DFT results

## orthorhombic In$_3$AlAs$_2$PSb in Amm2
PET-MAD-S 1.6 (machine-learned potential) results
volume: 27.9 Å³/atom

## Ruddlesden-Popper Sr$_2$TiO$_4$ in I4/mmm
GGA-PBEsol results
unit-cell edge length a: 3.876 angstrom
lattice constant c: 12.52 angstrom
measured: a = 3.884, c = 12.589 Å (295 K, powder XRD)

## monoclinic WMoO$_6$ in P2$_1$
GGA-PBEsol results
volume: 14.0 Å³/atom

## monoclinic ordered Ga0.8Al0.2Bi in Cm
GGA-PBEsol results
DOS near E$_F$ (about ±0.4 eV): 0.100 states/eV per atom